First-principles data

HSE06@PBE predicts that a neutral S-site vacancy (site 1 of 3) in a sheet of W4SeS7 (supercell size: 36 atoms) (remark: doubtful) has an ionization energy of 6.0 eV.
r2SCAN predicts that a neutral S-site vacancy in a sheet of Ga4Se3S (supercell size: 32 atoms) (remark: doubtful) has an ionization energy of 5.8 eV.
PBEsol gives a two-dimensional crystal of Al3In2GaTe2Se4 (remark: doubtful) an ionization energy of 5.8 eV.
PBE predicts that the (11-20) surface plane of Si2CGe (No. 160) (film 3.5 angstroms in thickness) has an ionization energy of 5.0 eV.
PBEsol predicts that the (100) surface plane of scandium indium nitride Sc5InN6 (No. 12) (film 14.3 angstroms in thickness) has an ionization energy of 3.5 eV.
In experiments on GaSe (P-6m2), the ionisation energy is 5.4 eV (ultraviolet photoemission in ultrahigh vacuum). LDA predicts that a sheet of GaSe (C2/m) (3 layers) has an ionization energy of 5.1 eV.
rVV10 gives a sheet of BN an ionization energy of 5.8 eV.
PBE+D3(BJ) gives the (11-20) surface plane of gallium aluminum phosphide GaAlP2 (No. 160) (film 11.7 angstroms in thickness) an ionization energy of 5.5 eV.
PBE gives the (010) surface plane of magnesium zinc oxide Mg2ZnO3 (No. 12) (film 4.5 angstroms in thickness) an ionization energy of 4.9 eV.
PBEsol gives a (110) film of BaS (about 11 Å thick) an ionization energy of 3.8 eV.
r²SCAN+D3(BJ) predicts that a two-dimensional crystal of ZrPtS2Se2 (No. 6) (2-layer stack) (remark: doubtful) has an ionization energy of 6.1 eV.
PBE+D3 predicts that a sheet of BiSbSeTe2 (C2/m) (2 layers) has an ionization energy of 4.9 eV.
PBEsol predicts that the (010) surface of Ge2N2O (Cmc21) (11.6 Å film) has an ionization energy of 6.7 eV.
PBE+D4 gives the (11-20) surface plane of wurtzite BP (film 4.8 angstroms in thickness) an ionization energy of 5.9 eV.
HSE06@PBE gives the (110) surface plane of rocksalt SrSe (film 15.4 angstroms in thickness) an ionization energy of 4.7 eV.
PBE+D3(BJ) gives a two-dimensional crystal of α-HgI2 (1-layer) an ionization energy of 6.1 eV.
PBEsol predicts that a (110) surface slab of aluminum nitride AlN (about 9 Å thick, with gallium in place of the outermost aluminum) has an ionization energy of 4.6 eV.
Experimentally, CdTe (F-43m) has an ionisation energy of 5.78 eV. PBEsol predicts that the (10-10) surface plane of cinnabar CdTe (film 5.2 angstroms in thickness) has an ionization energy of 5.4 eV.
PBEsol predicts that the (11-20) surface of Al3P2As (P3m1) (9.8 Å film) has an ionization energy of 5.6 eV.
vdW-DF-cx gives a two-dimensional crystal of Pb3GeSe4 (remark: doubtful) an ionization energy of 4.4 eV.
r2SCAN gives the (11-20) surface of ScInN2 (R-3m) (11.5 Å film) an ionization energy of 4.2 eV.
In the lab, the (10-10) surface of ZnO (P63mc) shows an ionisation energy of 7.82 eV ((10-10) face). PBE0@PBE predicts that the (10-10) surface plane of zinc oxide ZnO (film 14.2 angstroms in thickness) has an ionization energy of 7.8 eV.
RPBE+D3 gives a neutral Se vacancy (site 3 of 3) in a sheet of As4S3Se3 (30-atom cell) (remark: doubtful) an ionization energy of 5.1 eV.
Experimentally, Bi2Te3 (R-3m) has an ionisation energy of 5.3 eV (photoemission threshold). HSE03 predicts that a two-dimensional crystal of bismuth telluride Bi2Te3 (No. 166) (1-layer) has an ionization energy of 5.7 eV.
r2SCAN predicts that a two-dimensional crystal of In3Se2S (remark: doubtful) has an ionization energy of 6.3 eV.
PBEsol gives a sheet of In4Ga2Se5S (remark: doubtful) an ionization energy of 6.0 eV.
LDA gives the (010) surface plane of SnGe2SeTe2 (No. 8) (film 6.3 angstroms in thickness) an ionization energy of 4.8 eV.
Experimentally, SiO2 (amorphous) has an ionisation energy of 9.4 eV. HSE06@PBE predicts that the (100) surface plane of SiO2 (No. 33) (film 5.1 angstroms in thickness) has an ionization energy of 9.8 eV.
r2SCAN gives a two-dimensional crystal of magnesium bromide MgBr2 an ionization energy of 7.1 eV.
PBE+D3(BJ) gives a two-dimensional crystal of WTeSe (No. 12) (2-layer stack) an ionization energy of 4.7 eV.
LDA predicts that a two-dimensional crystal of HfSn2S5Se (No. 8) (2-layer stack) has an ionization energy of 6.3 eV.
Experiment gives the (110) surface of ZnTe (F-43m) an ionisation energy of 5.75 eV ((110) face). PBEsol predicts that the (110) surface plane of zinc telluride ZnTe (film 10.9 angstroms in thickness) has an ionization energy of 5.2 eV.